Computed values

In the lab, HfSiO4 (I41/amd) shows a highest zone-centre phonon of 1018 cm⁻¹ (Raman spectroscopy). We ran r2SCAN on HfSiO$_4$ in No. 216 (remark: without LO-TO splitting) and found that its ω$_{max}$(Γ) is 1085 cm⁻¹. We ran PBEsol on In$_3$Mg$_2$ in No. 166 (remark: without LO-TO splitting) and found that its ω$_{max}$(Γ) is 230 cm⁻¹. We ran SevenNet-l3i5+D3(BJ) (machine-learned potential) on HgBr$_2$ in No. 36 (under 3 GPa) (remark: without LO-TO splitting) and found that its ω$_{max}$(Γ) is 161 cm⁻¹. When CrNaSe$_2$ in No. 164 is calculated with LDA (remark: without LO-TO splitting), the ω$_{max}$(Γ) is 271 cm⁻¹. We ran SevenNet-l3i5+D3(BJ) (machine-learned potential) on C$_2$H$_3$AuClN in No. 11 (under 1.5 GPa) (remark: without LO-TO splitting) and found that its ω$_{max}$(Γ) is 3012 cm⁻¹. When Pb4Ga4GeS12 in P-421c (+3.6% biaxial strain in the (001) plane, other dimensions held) is calculated with r2SCAN (remark: without LO-TO splitting), the ω$_{max}$(Γ) is 380 cm⁻¹. When Zn$_2$TlNaP$_2$ in No. 164 is calculated with PET-OMat-S (machine-learned potential) (remark: without LO-TO splitting), the ω$_{max}$(Γ) is 328 cm⁻¹. When Mg2V2O7 in C2/m is calculated with r2SCAN (remark: without LO-TO splitting), the ω$_{max}$(Γ) is 932 cm⁻¹. When W$_2$SrO$_6$ in No. 12 is calculated with PET-MAD-S 1.6 (machine-learned potential) (remark: without LO-TO splitting), the ω$_{max}$(Γ) is 768 cm⁻¹. When AuAgMg$_2$S$_4$ in No. 65 is calculated with MACE-MPA-0 (machine-learned potential) (remark: without LO-TO splitting), the ω$_{max}$(Γ) is 361 cm⁻¹. We ran PBEsol on MgK$_2$GeS$_4$ in No. 121 (remark: without LO-TO splitting) and found that its ω$_{max}$(Γ) is 391 cm⁻¹. We ran MACE-MPA-0+D3(BJ) (machine-learned potential) on ReLi$_3$O$_4$ in No. 44 (remark: without LO-TO splitting) and found that its ω$_{max}$(Γ) is 902 cm⁻¹. When Mn3Au11 in C2/m is calculated with SevenNet-l3i5 (machine-learned potential) (remark: without LO-TO splitting), the ω$_{max}$(Γ) is 148 cm⁻¹. When B2 WMo is calculated with PET-OMat-S (machine-learned potential) (remark: without LO-TO splitting), the ω$_{max}$(Γ) is 176 cm⁻¹. We ran MACE-MPA-0 (machine-learned potential) on Al$_2$Ga$_2$B$_3$As$_7$ in No. 160 (remark: without LO-TO splitting) and found that its ω$_{max}$(Γ) is 506 cm⁻¹. When a sheet of CdBr2 (+2% uniaxial strain in its plane, at right angles to a shortest lattice vector, other dimensions held) is calculated with LDA (remark: without LO-TO splitting), the ω$_{max}$(Γ) is 184 cm⁻¹. We ran PET-MAD-S 1.6 (machine-learned potential) on La2YSnSb in Pmc21 (remark: without LO-TO splitting) and found that its ω$_{max}$(Γ) is 135 cm⁻¹. We ran SevenNet-l3i5 (machine-learned potential) on Pb$_3$ZnS$_3$Se in No. 160 (remark: without LO-TO splitting) and found that its ω$_{max}$(Γ) is 241 cm⁻¹. We ran vdW-DF on AgLiSO$_4$ in No. 82 (remark: without LO-TO splitting) and found that its ω$_{max}$(Γ) is 969 cm⁻¹. We ran PET-OMat-S (machine-learned potential) on RuSrBa$_2$O$_6$ in No. 225 (remark: without LO-TO splitting) and found that its ω$_{max}$(Γ) is 719 cm⁻¹. We ran SevenNet-0 (machine-learned potential) on InCs$_2$F$_5$ in No. 123 (remark: without LO-TO splitting) and found that its ω$_{max}$(Γ) is 455 cm⁻¹. We ran PBEsol on semseyite (Pb$_9$Sb$_8$S$_{21}$) ([100]–[010] shear strain: +3.38%) (remark: without LO-TO splitting) and found that its ω$_{max}$(Γ) is 330 cm⁻¹. We ran PBEsol on Ta$_2$PbO$_6$ in No. 123 (remark: without LO-TO splitting) and found that its ω$_{max}$(Γ) is 881 cm⁻¹. When RbZnSeH in R-3m is calculated with PET-OMAD-S (machine-learned potential) (remark: without LO-TO splitting), the ω$_{max}$(Γ) is 1630 cm⁻¹. When HfCu2Zn in P4/mmm is calculated with MACE-MPA-0 (machine-learned potential) (remark: without LO-TO splitting), the ω$_{max}$(Γ) is 145 cm⁻¹. We ran PET-OMat-S (machine-learned potential) on RuPu in No. 221 ([110] axis strained by +2.4%, remaining dimensions unchanged) (remark: without LO-TO splitting) and found that its ω$_{max}$(Γ) is 112 cm⁻¹. We ran PBEsol on Fe$_4$Hf$_5$Ge in No. 123 (remark: without LO-TO splitting) and found that its ω$_{max}$(Γ) is 245 cm⁻¹. When Ag$_2$Au$_8$VNb in No. 123 is calculated with PET-OMat-S (machine-learned potential) (remark: without LO-TO splitting), the ω$_{max}$(Γ) is 219 cm⁻¹. We ran PBEsol on GaAlMn$_2$N in No. 123 (remark: without LO-TO splitting) and found that its ω$_{max}$(Γ) is 793 cm⁻¹. We ran PBEsol on BaAuSn in Pnma (remark: without LO-TO splitting) and found that its ω$_{max}$(Γ) is 140 cm⁻¹. We ran PET-MAD-S 1.6+D3(BJ) (machine-learned potential) on Ag$_2$TeI$_6$ in No. 148 (remark: without LO-TO splitting) and found that its ω$_{max}$(Γ) is 167 cm⁻¹. We ran PBEsol on PdCoB$_2$ in No. 26 (remark: without LO-TO splitting) and found that its ω$_{max}$(Γ) is 790 cm⁻¹.